Calculated properties

[DFT-r2SCAN] Ba2Au6ZnGa (R-3m): electronic density of states at the Fermi level N(EF) = 0.38 per eV per atom
[DFT-r2SCAN] brannerite-type ZnV2O6: rigidity modulus = 37.2 GPa, Young's modulus = 92.5 GPa, Poisson ratio = 0.24, density = 4.36 g/cm³, bulk modulus of elasticity = 27.2 GPa, AU = 6.0 [experiment: bulk modulus = 129 GPa (monoclinic ambient phase, 300 K, high-pressure synchrotron powder XRD); ZnV2O6 (C2): density = 4350 kg/m³, or 4.35 g/cm³]
[DFT-r2SCAN] VPd14Al (P4/mmm, #123): Drude plasma frequency = 4.05 eV, rms Fermi velocity ⟨v_F²⟩^(1/2) = 2.87 ×10⁵ m/s, ρλ = 10.4 ×10⁻¹⁶ Ω m², minimum plasma energy ħω_p = 3.54 eV, largest principal plasma frequency = 4.28 eV, electrical resistivity times electron mean free path (ρ·λ) for transport along the best axis = 9.42 ×10⁻¹⁶ Ω m²
[r2SCAN+rVV10] Sr8Bi5As (I-4): average Bader volume of Sr = 21.8 Å3, average Bader volume of Bi = 55.5 Å3, average Bader volume of As = 47.1 Å3
[r2SCAN+rVV10 shifted to the HSE06 gap] Cs4USe4 (I-42m, #121): direct absorption edge (α = 1 μm⁻¹) = 3.28 eV, calculated absorption onset energy minus bandgap = 0.37 eV, direct absorption edge (α = 10 μm⁻¹) = 4.09 eV, α_direct at λ = 589 nm = 0.00 per μm, theoretical maximum power conversion efficiency of a 0.5 μm thick solar cell from direct absorption = 1.6 %
[DFT-r2SCAN] Sc2ZrCu (P4/mmm, #123): bare intraband plasma frequency ħω_p = 3.79 eV, lowest bare plasma energy over all polarisations = 3.23 eV, lowest plasmon energy ħω_pl = 13.93 eV, LSPR quality factor −ε′/ε″ (λ = 633 nm) = 0.16, opaque-surface solar absorptance α_sol = 40 %, VLT (10 nm film) = 27 %
[DFT-r2SCAN] Ba2NiPdN (P4/mmm): imaginary dielectric function ε2 (interband only) at 3 eV = 8.6, imaginary dielectric function ε2 (interband only) at 5 eV = 3.9
[r2SCAN+rVV10] PtAuBi6 (R-3, #148): DOS at EF with SOC = 0.63 per eV per atom
[r2SCAN+rVV10] CsPbAsCl6 (P312): electron DOS mass mde = 1.0 mₑ, effective density of states in the conduction band at 300 K = 2.6e+19 per cm³, energy difference between the first and second conduction bands = 0.40 eV, hole effective mass mp* = 11 mₑ, mdh* = 7.6 mₑ, VB effective density of states at 300 K = 5.3e+20 per cm³
[DFT-r2SCAN] Mg2Pd3Pt (Cmmm, #65): Pd 4d PDOS per atom integrated over occupied states = 9.5, palladium 4d band centre (filled states only, Fermi level at zero) = -2.72 eV, Pt 5d PDOS per atom integrated over occupied states = 9.2, platinum 5d band centre (filled states only, Fermi level at zero) = -2.75 eV
[DFT-r2SCAN] NaLa2GaS5 (Cmc2_1, #36): formation energy relative to the convex hull = 27 meV/atom, cohesive energy = 4.83 eV/atom, density = 4.34 g/cm³
[r2SCAN+rVV10] KLi2Bi (Pmmn): electron effective mass = 0.18 mₑ